| Crystal | Space group | System | Functional | Remark | Result | expt. |
|---|---|---|---|---|---|---|
| BaBi$_2$O$_6$ | Fddd, #70 | - | hybrid DFT (HSE06) | - | lattice constant a 7.922 Å; lattice constant b 8.112 Å; lattice constant c 19.21 Å; density 7.006 g/cm³; mean distance to the nearest neighbour 2.158 Å; shortest distance between two atoms 2.094 Å | - |
| CoCu6Al | Pmmm | Ni substituting for Co, 1 in 4 | DFT (r2SCAN) | - | lattice constant a 3.621 Å; lattice constant b 3.635 Å; lattice constant c 7.120 Å; mean distance from the doped site to its 12 nearest neighbours 2.526 Å; change in volume per atom -0.382 % | - |
| Nb3Ga2C | P4132 | - | DFT (r2SCAN) | - | lattice constant a 7.058 Å | - |
| D03 Fe$_3$Ni | - | - | DFT (PBEsol) | - | lattice constant a 5.620 Å; density 8.464 g/cm³; mean distance to the nearest neighbour 2.434 Å; mean distance from Ni to its 8 nearest neighbours 2.434 Å | - |
| CsRb$_4$I$_5$ | Immm, #71 | $\mathrm{Br_{I}}$ (site 1 of 3), 1 in 15 | hybrid DFT (HSE06) | - | lattice constant a 9.173 Å; lattice constant b 26.50 Å; lattice constant c 5.295 Å; mean distance from the doped site to its 6 nearest neighbours 3.646 Å; change in volume per atom -1.306 % | - |
| L12 VPd$_3$ | - | $\mathrm{Bi_{Pd}}$, 1 in 24 | DFT (PBEsol) | - | lattice constant a 3.870 Å; mean distance from the doped site to its 12 nearest neighbours 2.817 Å; change in volume per atom 2.615 % | - |
| SiN2 | Pa-3 | Ru substituting for Si, 1 in 16 | DFT (r2SCAN) | - | lattice constant a 4.470 Å; mean distance from the doped site to its 6 nearest neighbours 2.005 Å; change in volume per atom 2.064 % | - |
| Nb$_3$Cu | P4/nmm, #129 | - | DFT (r2SCAN) | - | lattice constant a 3.282 Å; lattice constant c 12.29 Å | - |
| ScRuGa$_5$ | P4/mmm, #123 | $\mathrm{Ta_{Sc}}$, 1 in 4 | DFT (r2SCAN) | - | lattice constant a 4.183 Å; lattice constant c 6.654 Å; mean distance from the doped site to its 14 nearest neighbours 2.945 Å; change in volume per atom -1.358 % | - |
| MnFe$_2$Co$_2$ | P3m1, #156 | $\mathrm{Ga_{Fe}}$ (next to 9 Fe and 3 Mn), 6.25% Ga | DFT (r2SCAN) | - | lattice constant a 2.565 Å; lattice constant c 21.19 Å; mean distance from the doped site to its 12 nearest neighbours 2.613 Å; change in volume per atom 0.067 % | - |
| SrPbSi | Pnma, #62 | - | DFT (r2SCAN) | - | lattice constant a 7.605 Å; lattice constant b 4.603 Å; lattice constant c 9.878 Å; density 6.203 g/cm³; mean distance to the nearest neighbour 3.038 Å; mean distance from Si to its 9 nearest neighbours 3.237 Å | - |
| stishovite (SiO$_2$) | P4$_2$/mnm, #136 | $\mathrm{Na_{Si}}$, 1 in 16 | DFT (r2SCAN) | - | lattice constant a 4.226 Å; lattice constant c 2.698 Å; mean distance from the doped site to its 6 nearest neighbours 2.032 Å; change in volume per atom 3.034 % | - |
| CaLa2HfO6 | R3 | Sb substituting for Hf, 1 in 4 | hybrid DFT (HSE06) | - | lattice constant a 5.924 Å; lattice constant c 14.75 Å; mean distance from the doped site to its 6 nearest neighbours 2.137 Å; change in volume per atom 0.244 % | - |
| CaRuSn | - | thin film exposing the (100) face, about 9 Å thick (on the ordered crystal's own axes) | DFT (PBEsol) | - | lattice constant a 4.508 Å; lattice constant b 6.824 Å; mean distance to the nearest neighbour 2.712 Å; height between the outermost atoms 6.848 Å | - |
| In3Ga3STe5 | Cm | - | r2SCAN+D3(BJ) | - | lattice constant a 17.73 Å; lattice constant b 4.121 Å; lattice constant c 10.61 Å; density 5.400 g/cm³; mean distance to the nearest neighbour 2.597 Å; β of the conventional cell 103.9 ° | - |
| TiTaRuAl$_5$ | P4/mmm, #123 | - | DFT (r2SCAN) | - | lattice constant a 3.807 Å; lattice constant c 8.426 Å | - |
| Mg$_6$PtIn$_2$ | P31m, #157 | $\mathrm{Co_{Pt}}$, 1 in 6 | DFT (r2SCAN) | - | lattice constant a 8.040 Å; lattice constant c 3.369 Å; mean distance from the doped site to its 11 nearest neighbours 2.809 Å; change in volume per atom -0.719 % | - |
| PdAuNiSn$_2$ | P3m1, #156 | - | DFT (r2SCAN) | - | lattice constant a 4.384 Å; lattice constant c 10.94 Å; density 10.94 g/cm³; mean distance to the nearest neighbour 2.643 Å; shortest distance between two atoms 2.544 Å | - |
| fluorite-type PtSn2 | Fm-3m | Ta substituting for Sn, 1 in 16 | DFT (r2SCAN) | - | lattice constant a 6.463 Å; mean distance from the doped site to its 4 nearest neighbours 2.639 Å; change in volume per atom -0.815 % | - |
| In$_5$AlPSb$_5$ | P1, #1 | - | DFT (r2SCAN) | - | lattice constant a 4.521 Å; lattice constant b 9.032 Å; lattice constant c 10.07 Å | - |
| MgCo2Sn | P4/mmm | In substituting for Sn, 1 in 8 | DFT (r2SCAN) | - | lattice constant a 4.247 Å; lattice constant c 3.163 Å; mean distance from the doped site to its 14 nearest neighbours 2.832 Å; change in volume per atom 3.114 % | - |
| Ba$_6$Pt$_2$Au | P-31m, #162 | $\mathrm{Y_{Ba}}$, 1 in 18 | DFT (r2SCAN) | - | lattice constant a 7.990 Å; lattice constant c 7.605 Å; mean distance from the doped site to its 3 nearest neighbours 2.819 Å; change in volume per atom -2.119 % | - |
| TeSe$_2$ | C2, #5 | - | r2SCAN+D3(BJ) | - | lattice constant a 7.645 Å; lattice constant b 4.275 Å; lattice constant c 5.328 Å | - |
| Ga$_3$Al$_2$As$_3$Sb$_2$ | Cm, #8 | $\mathrm{Te_{As}}$ (next to 1 Al and 3 Ga), 1 in 9 | DFT (r2SCAN) | - | lattice constant a 13.80 Å; lattice constant b 4.229 Å; lattice constant c 10.18 Å; mean distance from the doped site to its 4 nearest neighbours 2.732 Å; change in volume per atom 2.366 % | - |
| Sn$_7$Ge$_4$Si$_3$ | Cm, #8 | $\mathrm{As_{Ge}}$ (next to 3 Ge and 1 Sn), 1 in 12 | DFT (r2SCAN) | - | lattice constant a 7.472 Å; lattice constant b 4.314 Å; lattice constant c 24.75 Å; mean distance from the doped site to its 4 nearest neighbours 2.655 Å; change in volume per atom 0.468 % | - |
| LiLa2FeO6 | R-3 | Ag substituting for Fe, 1 in 4 | DFT (r2SCAN) | not the ground state | lattice constant a 5.494 Å; lattice constant c 13.15 Å; mean distance from the doped site to its 6 nearest neighbours 1.968 Å; change in volume per atom 2.167 % | - |
| SnZrCl$_6$ | R-3, #148 | $\mathrm{Ge_{Sn}}$, 1 in 4 | hybrid DFT (HSE06) | doubtful: the cells may differ in a second way, such as a distortion that only some of them made, so their differences needn't come from the stated change | lattice constant a 6.766 Å; lattice constant c 18.52 Å; change in volume per atom 4.862 % | - |
| LaInO$_3$ | P6$_3$/mmc, #194 | $\mathrm{Sr_{La}}$, 1 in 6 | DFT (r2SCAN) | - | lattice constant a 3.835 Å; lattice constant c 12.38 Å; mean distance from the doped site to its 6 nearest neighbours 2.507 Å; change in volume per atom 0.395 % | - |
| Pt$_3$Ni$_5$ | C2/m, #12 | $\mathrm{Pd_{Pt}}$ (site 2 of 2), 1 in 9 | DFT (PBEsol) | - | lattice constant a 11.04 Å; lattice constant b 2.638 Å; lattice constant c 8.673 Å; mean distance from the doped site to its 12 nearest neighbours 2.648 Å; change in volume per atom -0.225 % | - |
| Cu$_4$ZnSn | F-43m, #216 | $\mathrm{Cd_{Sn}}$, 1 in 4 | DFT (r2SCAN) | - | lattice constant a 6.906 Å; mean distance from the doped site to its 16 nearest neighbours 2.867 Å; change in volume per atom -0.194 % | - |
| EuCuOSe | P4/nmm, #129 | - | DFT (PBEsol) | - | lattice constant a 3.925 Å; lattice constant c 8.720 Å | a = 3.936, c = 8.716 Å |
| Zr4NbZn3 | P4/mmm | - | DFT (PBEsol) | - | lattice constant a 3.372 Å; lattice constant c 12.91 Å | - |